Within DFT-r2SCAN, IrCo2 (Fd-3m) is found to have a magnetic moment of 1.6 μB per atom. bismuthinite (bismuth sulphide) (-1.5% biaxial strain in the (100) plane) was studied in PET-OMAD-S+D3(BJ) (machine-learned potential), where its mean atomic volume equals 22 Å^3/atom. As measured, unstrained Bi2S3 (Pnma) has a volume of 25.36 Å³/atom (diffraction).